With Tersoff (force field), we obtain for Ge-III a cell volume per atom of 21.8 Å³ per atom. In experiments on it, the volume is 20.45 Å³/atom (diffraction). Calculations on tetragonal Mn2FeCo [P4/mmm] with SevenNet-l3i5 (machine-learned potential) (remark: doubtful: it relaxed to a cell whose proportions differ from the given one's by over 8%) yield a cell volume per atom of 10.5 Å³ per atom.